Calculated properties

Experimentally, CdS (F-43m) has a volume of 24.81 Å³/atom (diffraction). rock-salt CdS (Fm-3m) was studied in r²SCAN, where its atomic volume equals 20 Å³ per atom.
rhombohedral ordered Bi2Te1.5Se1.5 (R3m) was studied in HSE06, where its calculated lowest direct bandgap equals 0.63 eV and its calculated Eg (with SOC) equals 0.16 eV.